Computed values

We ran PBE+D3 on the v_K⁰ defect in perovskite potassium magnesium fluoride (40-atom cell, from the pure elements) (remark: doubtful: it includes the strain energy of another functional's geometry) and found that its formation energy E_f is 7.10 eV.
We ran PBEsol on Pd3Gd in Pm-3m and found that its avg. Fermi velocity vF is 4.672 10⁵ m/s and its largest local spin magnetic moment μ_spin is 6.805 Bohr magnetons.
When the (100) surface of TaPtSi2 in Pmn21 (5.2 Å film) is calculated with PBEsol, the electron work function is 4.79 eV.
We ran revPBE on a sheet of GeSe and found that its electron affinity χ is 3.26 eV.
We ran MACE-MPA-0 (machine-learned potential) on CuNi in P4/nmm and found that its enthalpy of formation is 0.01 eV atom⁻¹.
When the Li_i⁰ defect in NaKBr2F8 in I422 (24-atom cell) is calculated with HSE06@PBE, the calculated energy of the lowest unoccupied state relative to the highest occupied state is 2.448 eV, the total magnetic moment per cell is 1 Bohr magnetons and the largest local spin magnetic moment μ_spin is 0.392 Bohr magnetons.
We ran PBE on W2Ti in Fmmm (remark: doubtful: it includes the strain energy of another functional's geometry) and found that its enthalpy of formation is 0.00 eV atom⁻¹.
We ran PBE on PtOsO4 in Cmmm and found that its lattice parameter a is 6.433 Å, its unit-cell edge length b is 6.442 Å, its unit-cell edge length c is 3.247 Å, its density is 11.09 g cm⁻³, its average nearest-neighbor distance ⟨dNN⟩ is 1.972 Å and its shortest interatomic distance is 1.925 Å.
We ran revPBE+D3(BJ) on the Sn_Cd defect (site 2 of 2) in Zn3Cd2MgO6 in Cm (1 in 6) (remark: doubtful: it includes the strain energy of another functional's geometry) and found that its substitution energy E_sub is -0.60 eV.
When a nanosheet of ScSbSeTe2 in R3m (1 layer) is calculated with vdW-DF-C09, the energy of cleavage is 0.55 J/m2.
We ran PBEsol on ordered Sc0.5In0.5N (001) in I4_1/amd (6.8 Å film) (remark: doubtful: the gap is so narrow that the bands may be crossed or inverted) and found that its calculated E_gap is 0.14 eV.
When the v_In⁰ defect (site 2 of 2) in Al2In2P3As in Cm (under +0.5% of biaxial strain in the (001) plane (on the ordered crystal's own axes), 48-atom cell) is calculated with PBE0 (remark: doubtful: differences from other cells or methods may come from unequal k-meshes, smearings or other settings), the calculated widest gap in the density of states around EF is 1.468 eV, the calculated energy of the lowest unoccupied state relative to the highest occupied state is 1.208 eV, the total magnetic moment per cell is 3 Bohr magnetons and the largest local spin magnetic moment μ_spin is 0.318 Bohr magnetons.
We ran AM05 on PdAg3 (111) in Pm-3m (11.8 Å film) and found that its electron work function is 4.62 eV.
When SnHfSi2O8 in Cmm2 is calculated with LAK, the calculated E_gap is 3.39 eV.
We ran PBEsol on the Nb_Hf defect (next to 6 C) in Hf4C3N in Pm-3m (1 in 16) (remark: doubtful: it includes the strain energy of another functional's geometry) and found that its substitution energy E_sub is 0.73 eV.
When TiVNb2O8 in C222 is calculated with PBEsol, the DOS near EF (about ±0.4 eV) is 0.462 states/eV per atom, the near-EF spin polarization is 61.88 %, the largest local spin magnetic moment μ_spin is 1.893 Bohr magnetons and the energy relative to the composition-weighted average of VNbO4 and TiNbO4 in their I-4m2 forms is -13.08 meV/atom.
We ran r2SCAN+D3(BJ)-ATM on a nanosheet of PtSnSe4 in C2/m (1 layer) and found that its enthalpy of formation is -0.39 eV atom⁻¹.
When a neutral N vacancy in rock-salt HfN in Fm-3m (32-atom cell) is calculated with r2SCAN, the DOS near EF (about ±0.4 eV) is 0.305 states/eV per atom.
We ran MACE-MPA-0 (machine-learned potential) on strontium cerate (SrCeO3) in P3m1 and found that its atomic volume is 15.7 Å³/atom.
We ran HSE06@PBE on a (11-20) slab of calcium nitride chloride (Ca2NCl) in R-3m (7.2 Å film) and found that its VBM depth below vacuum is 3.55 eV.
When a neutral Te vacancy in InGaSeTe in R3m (under +1% of biaxial strain in the (0001) plane (on the ordered crystal's own axes), 28-atom cell, from the pure elements) is calculated with MACE-MPA-0+D3(BJ) (machine-learned potential), the formation energy E_f is 1.35 eV.
When a neutral Hf-on-V antisite in HfVO4 in Cmmm (24-atom cell) is calculated with BLYP, the DOS near EF (about ±0.4 eV) is 0.318 states/eV per atom, the near-EF spin polarization is 99.15 %, the total magnetic moment per cell is 2.999 Bohr magnetons and the largest local spin magnetic moment μ_spin is 1.200 Bohr magnetons.
When Al2GaP3 (11-20) in P3m1 (5.8 Å film) is calculated with HSE06, the calculated E_gap is 1.13 eV.
When the (001) surface of SrZrO3 in Pnma (8.6 Å film) is calculated with r2SCAN+rVV10 (remark: doubtful: it includes the strain energy of another functional's geometry), the surface formation energy is 1.52 J/m2.
We ran PBE+D3 on a (100) slab of tin dioxide (SnO2) in I4/m (5.4 Å film) and found that its VBM depth below vacuum is 7.24 eV. Experiment gives SnO2 (P42/mnm) an ionisation energy of 8.6 eV.
We ran PBE+D3(BJ) on a nanosheet of Td-tungsten ditelluride (1 layer) and found that its energy of cleavage is 0.58 J/m2.
We ran LDA on BiSbTe3 in P2/m and found that its enthalpy of formation is -0.16 eV atom⁻¹.
We ran LDA on a nanosheet of WSeTe in P-3m1 (3 layers) (remark: doubtful) and found that its electron affinity χ is 4.45 eV.
We ran r2SCAN+D3(BJ) on GaLuO3 (11-20) in R3c (8.1 Å film) and found that its electron affinity χ is 3.56 eV.
When Ti2PBr (11-20) in P-6m2 (10.1 Å film) is calculated with PBE, the electron work function is 3.57 eV.
When a nanosheet of PtSnSe3S is calculated with HSE06 (remark: doubtful: it includes the strain energy of another functional's geometry), the alloy formation energy referenced to the corresponding SnPtS4 and SnPtSe4 sheets is 13.33 meV/atom.
When a nanosheet of Bi2Te2Se in R3m (1 layer) is calculated with PBE+D3, the calculated E_gap is 1.15 eV. In experiments on bulk Bi2Te2Se (tetradymite, rhombohedral, R-3m), the band gap is 0.26 eV (powder, 300 K, diffuse reflectance FT-IR).